Computed values

Within AM05, SnPd₂SbBi₂ (space group No. 8) is found to have a calculated band gap of 0.0 eV.

Within HSE06, EuCo₄Sb₃ (space group No. 123) is found to have a calculated band gap of 0.0 eV.

Within HSE06, Li₂Si₃O₇ (space group No. 57) (-1.6% uniaxial strain parallel to [100]) (remark: doubtful) is found to have a hole mass (harmonic mean over directions) of 4.628 m_e.

C₁₈H₁₀Cl₂N₂O₄ (space group No. 14) (at 6 gigapascals) was studied in optPBE-vdW (remark: without LO-TO splitting), where its highest zone-center phonon equals 3216 cm-1.

Within PET-MAD-S 1.6 (machine-learned potential), ZnAl₂HfN₄ (space group No. 121) is found to have an elastic constant C44 of 115.2 GPa, a Poisson's ratio (Hill average) of 0.295, a longitudinal speed of sound in a polycrystal of 6.844 km/s, a transverse speed of sound in a polycrystal of 3.690 km/s and an elastic Debye temperature of 538.4 K.

V₃IrNi₃Si₅ (space group No. 160) was studied in MACE-MPA-0 (machine-learned potential), where its formation energy equals -0.3 eV/atom.

Within PBEsol, Cd₅SnSe₄Te₂ (space group No. 25) (keeping the Hg₅SnSe₄Te₂ lattice) is found to have a density of states within about 0.4 eV of the Fermi level of 0.315 states/eV per atom.

C₉H₅N (space group No. 2) (at 2 gigapascals) was studied in PET-OMat-S+D3(BJ) (machine-learned potential), where its volume equals 10 Å³/atom. In the lab, C9H5N (P-1) at ambient pressure shows a volume of 11.28 Å³/atom (120 K, diffraction).

Within r²SCAN-L, BaZn₂As₂ (space group No. 164) is found to have a median energy of the optical transitions of 3.310 eV.

Within r²SCAN+rVV10, SnZnO2 (space group P21/m) is found to have an electron effective mass of 0.37 m_e.

Within PET-OMat-S (machine-learned potential), LuScSb (space group I4/mmm) (remark: without LO-TO splitting) is found to have a highest zone-center phonon of 235 cm-1.

Nb₂TaC₂ (space group No. 15) was studied in HSE06, where its calculated band gap equals 0.0 eV.

Within rev-vdW-DF2, SnPt₃S₈ (space group No. 12) is found to have a volume of 20 Å³/atom.

Nb₂Co₇ (space group No. 12) (under biaxial strain of +1.6% in the (100) plane) was studied in PBEsol+SOC, where its density of states within about 0.2 eV of the Fermi level equals 1.404 states/eV per atom, its largest spin moment on one atom equals 1.024 μB and its largest orbital moment on one atom, in size equals 0.059 μB.

Within r2SCAN, La₄Sc₄Ge₄CN (space group No. 65) is found to have a density of states within about 0.4 eV of the Fermi level of 0.488 states/eV per atom.

Within HSE06+D3(BJ), C₁₄H₁₆Cl₂N₂O₆ (space group No. 2) (under biaxial strain of +2.4% in the (100) plane) is found to have a calculated band gap of 2.4 eV.

Within HLE17, ZrMo2S8 (space group C2/m) is found to have a calculated band gap of 0.0 eV.

Within HSE06, MnAg₃ (space group No. 139) (remark: not the ground state; doubtful: it includes the strain energy of another functional's geometry) is found to have a formation energy of 0.0 eV/atom.

Within PBEsol, Cu3Pt3NiSn (space group Amm2) is found to have a formation energy of -0.2 eV/atom.

FeSnPb (space group No. 46) ((110)-layered antiferromagnetic order) was studied in r2SCAN, where its magnetic moment equals 0.0 μB/atom.

Zr₂AlO (space group No. 194) was studied in HSE06, where its formation energy equals -1.5 eV/atom.

C₆H₁₈Cr₂N₁₂ (space group No. 148) (at 2 gigapascals) was studied in r²SCAN+rVV10, where its magnetic moment equals 0.2 μB/atom.

Within r2SCAN, WSbS5 (space group C2/c) is found to have a volume of 23 Å³/atom.

ZrAgGe (space group No. 139) was studied in r2SCAN, where its calculated band gap equals 0.0 eV.

Within PBEsol, AcLaTl2Te3Se (space group C2/m) (-0.5% biaxial strain in the (001) plane) is found to have an electron effective mass of 0.65 m_e.

TaNi₃ (space group No. 221) (keeping the TaRh₃ lattice) was studied in PET-OMat-S (machine-learned potential), where its shear modulus (Hill average) equals 26.67 GPa, its Young's modulus (Hill average) equals 72.20 GPa, its elastic constant C11 equals 112.0 GPa, its elastic constant C12 equals 67.12 GPa, its elastic constant C44 equals 29.96 GPa and its Poisson's ratio (Hill average) equals 0.353.

PbCu2O3 (space group Cmmm) was studied in rMGGAC, where its density of states within about 0.2 eV of the Fermi level equals 0.333 states/eV per atom.

Within HSE06+D3, tetragonal CHN (at 2 gigapascals) (remark: doubtful) is found to have a hole mass (harmonic mean over directions) of 2.228 m_e.

Within LDA, CsVSe₂ (space group No. 15) (FM state) (remark: doubtful: it includes the strain energy of another functional's geometry) is found to have a formation energy of -1.0 eV/atom.

Within PBEsol, Al₄SnGeTe₂ (space group No. 82) (+2.4% uniaxial strain parallel to [110]) is found to have a volume of 29 Å³/atom.

Within PBEsol, NiAs-type IrSn (space group P63/mmc) (at 6 GPa) is found to have a volume of 19 Å³/atom. Measurements on IrSn (P63/mmc) at ambient pressure find a volume of 19.05 Å³/atom (diffraction).

Within LDA, LiHg2TlSe4 (space group I-42m) is found to have a volume of 27 Å³/atom.